Computed values

* Sr$_{4}$ScMoO$_{8}$ in P2/m, monoclinic: r2SCAN+U V/N 14.4 Å3/atom
* Ruddlesden–Popper NaNdTiO$_{4}$ in P4/nmm, tetragonal: r2SCAN meta-GGA V/N 12.9 Å3/atom
* ordered Hg$_{0.25}$Zn$_{0.75}$Se in Pmn2$_{1}$, orthorhombic: r2SCAN+rVV10 V/N 23.9 Å3/atom
* Na$_{3}$MoO$_{3}$F$_{3}$ in R3, rhombohedral: r2SCAN meta-GGA V/N 13.1 Å3/atom; vs lab value: volume = 13.31 Å³/atom (diffraction)
* Cd5Se4S in P3m1: r2SCAN+rVV10 V/N 27.7 Å3/atom
* MgNi$_{4}$O$_{8}$ in R$\bar{3}$m, rhombohedral: r2SCAN+U V/N 10.3 Å3/atom
* o-silicon diphosphide in Pnma, orthorhombic: r2SCAN+rVV10 V/N 20.6 Å3/atom; vs lab value: SiP2 (Pa-3): volume = 15.36 Å³/atom (diffraction)
* Rb$_{2}$Sn$_{2}$O$_{3}$ in R$\bar{3}$m, rhombohedral: r2SCAN meta-GGA V/N 23.3 Å3/atom; vs lab value: volume = 23.07 Å³/atom (diffraction)
* LiPdAlF$_{6}$ in P$\bar{3}$1c, trigonal: r2SCAN meta-GGA V/N 10.9 Å3/atom
* CrSn$_{2}$F$_{6}$ in P$\bar{1}$, triclinic: r2SCAN+U+rVV10 V/N 15.4 Å3/atom
* AgZnCr$_{4}$Se$_{8}$ in F$\bar{4}$3m, cubic: r2SCAN meta-GGA V/N 21.3 Å3/atom
* TlC4O2F2 in P-1: r2SCAN meta-GGA V/N 13.5 Å3/atom; vs lab value: volume = 13.59 Å³/atom (293 K, diffraction)
* tetragonal thallium indium ditelluride in I4/mcm, tetragonal: r2SCAN+rVV10 V/N 32.8 Å3/atom; vs lab value: volume = 32.28 Å³/atom (diffraction)
* SrCoF$_{6}$ in C2/m, monoclinic: r2SCAN+U V/N 12.2 Å3/atom
* CuCr2Te4 in Fd-3m: r2SCAN+rVV10 V/N 24.7 Å3/atom
* TlF$_{3}$ (thallium(III) fluoride) in Pnma, orthorhombic: r2SCAN meta-GGA V/N 12.5 Å3/atom; vs lab value: volume = 12.25 Å³/atom (diffraction)